Simulation summary

Task: estimate the rVV10 result for ordered Nb$_{2}$CSe$_{0.5}$S$_{0.5}$Te [Cm] (+1.5% (100) biaxial strain).
Answer: atomic volume 19.1 Å³/atom

Task: estimate the HSE06 result for BaSrAg2Ga2 [P-3m1] (remark: without LO-TO splitting).
Answer: highest-frequency Γ mode without LO–TO splitting 142 cm⁻¹

Q: What does PBEsol give for ZnBeS$_{2}$ [P-4m2] (-3% (001) biaxial strain) (remark: without LO-TO splitting)?
A: The highest-frequency Γ mode without LO–TO splitting is 600 cm⁻¹.

Q: What does PBEsol give for NaPS$_{2}$ [Cc]?
A: The electron effective mass is 0.74 mₑ.

Task: estimate the HISS result for ordered Mg$_{0.4}$Cd$_{0.6}$S$_{0.4}$Se$_{0.6}$ [R3m] (at the lattice parameters of Mg$_{2}$Zn$_{3}$S$_{2}$Se$_{3}$).
Answer: computed lowest direct bandgap 2.751 eV

Q: What does PET-OMAD-S (machine-learned potential) give for GaPdTiLi [F-43m]?
A: The E$_{form}$ is -0.57 eV atom⁻¹.

Task: estimate the MS0 result for CuAg$_{3}$ [P4/mmm].
Answer: E$_{form}$ 0.06 eV atom⁻¹

Q: What does GW (G0W0@HSE06) give for BaPdO3 [P63mc] (+2.4% uniaxial strain along [11-20])?
A: The computed lowest direct bandgap is 4.139 eV.

Task: estimate the SevenNet-0 (machine-learned potential) result for SiGeN$_{2}$O [P2$_{1}$].
Answer: E$_{form}$ -1.14 eV atom⁻¹

Q: What does r²SCAN give for CdAg$_{2}$GeSe$_{2}$Te$_{2}$ [C2] (under uniaxial strain of +1% in the [010] direction, other dimensions fixed)?
A: The mean nearest-neighbor separation is 2.556 Å, the shortest Te–X distance (X in the first shell) is 2.622 Å and the first-shell Te bond distance (max.) is 2.869 Å.

Q: What does MACE-MPA-0 (machine-learned potential) give for Ti4AlC2S [P-6m2]?
A: The Voigt–Reuss–Hill shear modulus is 108.1 GPa, the E$_{Hill}$ is 263.6 GPa, the elastic stiffness c11 is 309.8 GPa, the elastic stiffness c12 is 89.17 GPa, the elastic stiffness c13 is 86.06 GPa and the elastic stiffness c33 is 268.1 GPa.

Task: estimate the SOGGA11 result for tetragonal MoBaO$_{4}$ (uniaxial [100] strain of +2.4%).
Answer: average ε$_{∞}$ 3.277 and orientationally averaged refractive index in the long-wavelength limit 1.810

Q: What does SevenNet-l3i5 (machine-learned potential) give for AlAgTa$_{2}$ [I4/mmm]?
A: The E$_{form}$ is -0.02 eV atom⁻¹.

Q: What does r²SCAN give for TaW$_{3}$ [Pmm2]?
A: The ρ$_{calc}$ is 18.28 g/cm³, the mean nearest-neighbor separation is 2.618 Å, the cell length a is 5.101 Å, the cell length b is 5.104 Å, the c is 5.111 Å and the mean distance between the Ta site and its first-shell neighbors is 2.915 Å.

Q: What does LDA give for Ca$_{2}$SiAl [Cmcm]?
A: The atomic volume is 22.1 Å³/atom.

Q: What does PBEsol give for Pd$_{4}$Ru$_{2}$Sc$_{3}$Zr$_{3}$ [I4/mmm] (+1.6% (110) biaxial strain) (remark: doubtful)?
A: The strain energy per atom is 6.550 meV/atom.

Task: estimate the GW (G0W0@r²SCAN) result for BaSbO$_{3}$ [R-3] (-0.75% (11-20) biaxial strain).
Answer: computed electronic band gap 1.67 eV
In the lab, unstrained BaSbO3 (breathing-distorted cubic perovskite, Fm-3m) shows a smallest direct gap of 2.54 eV (powder, 300 K, diffuse reflectance spectroscopy).

Task: estimate the HSE06 result for HgPbSeTe [Cm].
Answer: computed electronic band gap 0.63 eV

Task: estimate the LDA result for NbMo2C [Cmcm].
Answer: mean density of states in a window of roughly ±0.2 eV centred on E$_{F}$ 0.616 states/eV per atom

Task: estimate the PET-MAD-S 1.6 (machine-learned potential) result for InKFr$_{2}$H$_{2}$F$_{4}$ [I4/mmm] (remark: without LO-TO splitting).
Answer: highest-frequency Γ mode without LO–TO splitting 1605 cm⁻¹

Q: What does HSE12 give for rock-salt YN?
A: The computed electronic band gap is 1.39 eV.
When it is measured, the band gap is 1.5 eV.

Task: estimate the r²SCAN result for Pd$_{3}$Si$_{2}$ [R-3m] (remark: without LO-TO splitting).
Answer: highest-frequency Γ mode without LO–TO splitting 383 cm⁻¹

Q: What does HSEsol give for Ag2Ge [P-1]?
A: The atomic volume is 17.1 Å³/atom.

Task: estimate the WC result for Al$_{4}$AuPt$_{5}$Ca$_{2}$ [Cmmm] (uniaxial [001] strain of -0.75%) (remark: doubtful).
Answer: mean density of states in a window of roughly ±0.4 eV centred on E$_{F}$ 0.302 states/eV per atom

Task: estimate the PET-OMat-S (machine-learned potential) result for Y2PtCu [Amm2].
Answer: bulk elastic modulus 83 GPa

Task: estimate the HSE06 result for ordered Hg$_{0.5}$Mg$_{0.5}$Se$_{0.75}$Te$_{0.25}$ [P-4m2] (+1.6% (100) biaxial strain, out-of-plane dimension fixed).
Answer: computed electronic band gap 0.86 eV

Task: estimate the r²SCAN+D3(BJ) result for Ga8TeSe7 [P3m1] (-0.75% uniaxial strain along [11-20]).
Answer: atomic volume 25.2 Å³/atom

Q: What does r²SCAN give for Ba2FeGa [R3m]?
A: The net magnetization is 0.00 μB/atom.

Q: What does HSE06+D3(BJ) give for ordered HfSe$_{1.5}$Te$_{0.5}$ [P3m1]?
A: The mean density of states in a window of roughly ±0.2 eV centred on E$_{F}$ is 0.108 states/eV per atom, the Voigt–Reuss–Hill shear modulus is 30.45 GPa, the E$_{Hill}$ is 72.85 GPa, the elastic stiffness c11 is 115.0 GPa, the elastic stiffness c12 is 19.72 GPa and the elastic stiffness c13 is 12.41 GPa.

Task: estimate the vdW-DF3-opt1 result for AlIn$_{2}$Sb$_{3}$ [Cm].
Answer: E$_{form}$ 0.01 eV atom⁻¹

Q: What does DSH give for HgCd$_{2}$SeTe$_{2}$ [Cm] (shear strain of +3.38% between the [001] and [010] directions)?
A: The computed lowest direct bandgap is 0.998 eV.

Task: estimate the r²SCAN result for BaAg2Al [R-3m] (on the lattice of BaCu2Al).
Answer: phonon-limited basal-plane resistivity at 300 K 11.02 μΩ-cm, ρ$_{ph}$(300 K) along c 67.37 μΩ-cm, λ$_{e}$-ph 0.434 and mean free path of electrons at 300 K 8.651 nm